First-principles data

Formula	Space group	Method	Static ε_r	experimental value
Tl3TaO4	P63/m	r2SCANh	19.3	-
diamond-cubic Ge	Fd-3m, #227	r2SCAN	17.5	static permittivity = 16 (diamond, 300 K)
Zn2Li3SbO6	C2/m, #12	r2SCANh	18.4	-
ferroelectric TaLiO3	-	r2SCANh	36.0	static permittivity = 43 (trigonal, single crystal)
SrNi4O8	R-3m	r2SCAN+U, with HSE06's ε∞	10.0	-
Bi2O5Te	Aem2, #39	PBE0	27.9	static permittivity = 36 (single crystal, along c, 295 K, AC dielectric measurement)
In5Bi3S12	P-1, #2	HSE06	51.8	-
alpha-Zn2V2O7	C2/c	HSE06	9.5	static permittivity = 9.67 (polycrystal, microwave dielectric measurement)